Computed values

Calculations on La2Mn2O5 (space group Pbam) (on the lattice of La2Cu2O5) with hybrid DFT (HSE06) yield a magnetic moment of 0.89 μB/atom. Calculations on Sr2Ti2Sb2OF2 (space group I4/mmm) (+0.75% biaxial strain in the (001) plane) with PET-OMat-S (machine-learned potential) yield a volume of 20.4 Å³/atom. With DFT (r2SCAN), we obtain for NiMoW2 (space group Fm-3m) a volume of 14.6 Å³/atom. With DFT (r2SCAN), we obtain for InMo3C2 (space group P63/mmc) a volume of 13.2 Å³/atom. Calculations on C14H14I6Sn (space group Cc) with DFT (PBEsol) yield a hole mass (harmonic mean over directions) of 0.784 m_e. Calculations on Bi2VAsO8 (space group I-4) (on the lattice of Y2VAsO8) with TASK yield an onset of strong absorption (10 per μm) of 2.870 eV, a reflectance at 589 nm of 17.82 %, a refractive index at 589 nm of 2.461, an extinction coefficient at 589 nm of 0.000, a refractive index at 193 nm of 2.355 and an extinction coefficient at 193 nm of 0.984. Calculations on SiO2 (space group I41/amd) (+0.5% uniaxial strain parallel to [100]) with DFT (PBEsol) (remark: without LO-TO splitting) yield a highest zone-center phonon of 1233 cm-1. Experiment gives unstrained SiO2 (P42/mnm) a highest zone-centre phonon of 966.2 cm⁻¹ (Raman). Calculations on CoAg (space group R-3m) (+1.6% biaxial strain in the (0001) plane, other dimensions held) with DFT (LDA) yield a density of states within about 0.2 eV of the Fermi level of 1.233 states/eV per atom, a mean Fermi velocity of 3.044 10⁵ m/s, a spin polarisation near the Fermi level of -75.30 %, a largest spin moment on one atom of 1.702 μB, a magnetocrystalline anisotropy (positive for an easy axis) of -0.090 meV/atom and a magnetocrystalline anisotropy per volume (positive for an easy axis) of -1.054 MJ/m³. Calculations on Nb3TiS4Se4 (space group P3m1) with r2SCAN+D3(BJ) yield an elastic constant C33 of 49.43 GPa, an elastic constant C44 of 8.71 GPa and a Poisson's ratio (Hill average) of 0.274. With hybrid DFT (HSE06), we obtain for Y6P2SbAs3 (space group Cm) a density of states within about 0.4 eV of the Fermi level of 0.086 states/eV per atom. Calculations on Ga2BN3 (space group Imm2) (at 7.5 GPa) with GAM yield a calculated smallest direct gap of 2.904 eV. With GAM, we obtain for SrAu4Sb4 (space group I4/m) a density of states within about 0.2 eV of the Fermi level of 0.302 states/eV per atom. With DFT (PBEsol), we obtain for monoclinic Ni3Se4 a formation energy of -0.33 eV/atom. Calculations on InCuAg2S4 (space group I-42m) (+0.8% (001) biaxial strain) with PET-OMat-S (machine-learned potential) yield a volume of 22.6 Å³/atom. With DFT (LDA), we obtain for SnPtLa (space group F-43m) a density of states within about 0.2 eV of the Fermi level of 1.844 states/eV per atom and a mean Fermi velocity of 1.737 10⁵ m/s. Calculations on Sn2TiMnLa (space group I-4m2) with DFT (LDA) (remark: doubtful) yield an elastic constant C44 of -48.25 GPa, a largest spin moment on one atom of 2.604 μB, a magnetocrystalline anisotropy (positive for an easy axis) of 0.075 meV/atom, a magnetocrystalline anisotropy per volume (positive for an easy axis) of 0.552 MJ/m³ and an orbital moment of the most magnetic element of 0.041 μB.